DFT results

- Ba2BiNbO6 in P4/mmm: GGA-PBEsol (remark: doubtful: it includes the strain energy of another functional's geometry) formation energy per atom -2.47 eV atom⁻¹
- MgZnSn2O6 in R3: MACE-MPA-0 (machine-learned potential) softest optical mode frequency at q = 0 (negative if unstable) 117.9 1/cm
- CsCdAs₃O₆ in #146: MACE-MPA-0+D3(BJ) (machine-learned potential) shear modulus (VRH average) 6.37 GPa, polycrystalline Young's modulus (Hill) 17.35 GPa, elastic stiffness coefficient c11 20.21 GPa, elastic stiffness coefficient c12 17.50 GPa, elastic stiffness coefficient c13 15.25 GPa, elastic stiffness coefficient c33 73.67 GPa
- ordered Sn₀.₃₁₂₅Ge₀.₀₆₂₅Si₀.₆₂₅ in #3: PET-MAD-S 1.6 (machine-learned potential) (remark: without LO-TO splitting) highest Γ-point phonon frequency 452 1/cm
- aluminum antimonide (AlSb): DFT-LDA Poisson's ratio (Hill) 0.260, estimated Vickers hardness (empirical correlation) 4.867 GPa, isotropic aggregate VP 4.782 km s⁻¹, transverse acoustic velocity vT in polycrystalline form 2.722 km s⁻¹, Debye characteristic temperature from elastic data 295.3 K; vs observed: Poisson's ratio 0.33 (zincblende), microindentation hardness 400 kgf/mm², or 3.92 GPa (zinc blende, 20 g load, PMT-3 microhardness tester), longitudinal speed of sound 4.91 km/s, transverse speed of sound 2.84 km/s, Debye temperature 292 K (zincblende, 300 K)
- In₂STe₂, freestanding sheet: PBE+D3(BJ) N(E) within ~0.2 eV of EF 0.298 states/eV per atom
- Ge₂ZrTiO₈ in #3, ε_biax = -1.5% in the (001) plane: r²SCAN unit-cell parameter a 5.288 Å, length of lattice vector b 5.307 Å, lattice parameter c 5.593 Å, density 4.946 g/cm³, average distance from each atom to its closest neighbor 1.883 Å, shortest Ge–neighbor distance in the first coordination shell 1.842 Å
- Ba₃AlAs₃ in #64: GGA-PBEsol harmonic mean of the directional hole effective masses 0.755 m_0
- BiInO₂Se in #107: GGA-PBE unit-cell parameter a 3.824 Å, lattice parameter c 12.44 Å, density 7.936 g/cm³, average distance from each atom to its closest neighbor 2.440 Å
- CuMgO₂ in #187: DFT-LDA density 4.766 g/cm³, average distance from each atom to its closest neighbor 1.989 Å, unit-cell parameter a 3.445 Å, lattice parameter c 4.063 Å
- BaSiCS, freestanding sheet: r²SCAN calculated min. direct gap 0.458 eV
- MnFe3 in Pm-3m: MACE-MPA-0 (machine-learned potential) (remark: without LO-TO splitting) highest Γ-point phonon frequency 162 1/cm
- La3ReO8 in Cmcm, -0.5% uniaxial strain along [100]: GGA-PBEsol volume 13.7 Å3/atom; vs observed: unstrained La3ReO8 (P21/m): volume 13.90 Å³/atom (diffraction)
- chalcopyrite copper gallium disulfide: GGA-PBE formation energy per atom -0.59 eV atom⁻¹
- BiAlO3 in R3c, at 5 GPa: CHGNet 0.3.0 (machine-learned potential) volume 10.9 Å3/atom
- hcp Mg in P63/mmc, -3.6% biaxial strain in the (11-20) plane: DFT-LDA calculated bandgap 0.00 eV; vs observed: unstrained Mg (P63/mmc): band gap 0 eV (a metal, no gap)
- CoPtNi2Si4 in Pm, +2% biaxial strain in the (010) plane: r²SCAN N(E) within ~0.4 eV of EF 0.283 states/eV per atom
- gallium(III) phosphide (GaP): GGA-PBE formation energy per atom -0.45 eV atom⁻¹; vs observed: formation enthalpy -103 kJ/mol (from red phosphorus, at 298 K, by solution calorimetry in liquid tin)
- Mo₂RuCoSi₂ in #47, ε_biax = -1.2% in the (001) plane: GGA-PBE N(E) within ~0.2 eV of EF 0.676 states/eV per atom, strain energy per atom 3.901 meV per atom, avg. in-plane stress (+ = tension) -3.444 GPa
- 4H-zinc(II) sulfide: HSE06@PBE calculated min. direct gap 3.354 eV; vs observed: band gap 3.85 eV (4H)
- Co2NiAl in P-6m2: EAM (force field) (remark: doubtful: it relaxed to a cell whose proportions differ from the given one's by over 8%) elastic stiffness coefficient c44 36.52 GPa, Poisson's ratio (Hill) 0.338, isotropic aggregate VP 5.069 km s⁻¹, transverse acoustic velocity vT in polycrystalline form 2.510 km s⁻¹, Debye characteristic temperature from elastic data 364.8 K
- NbRu₂Mn in #225: rSCAN total magnetic moment per atom 1.06 μB per atom
- ordered Ga₀.₈₇₅Al₀.₁₂₅P in #156: GFN1-xTB (tight binding) volume 22.4 Å3/atom
- Ca₃Fe₂Ge₄O₁₄ in #150: PBE+U maximum local spin moment 4.170 μB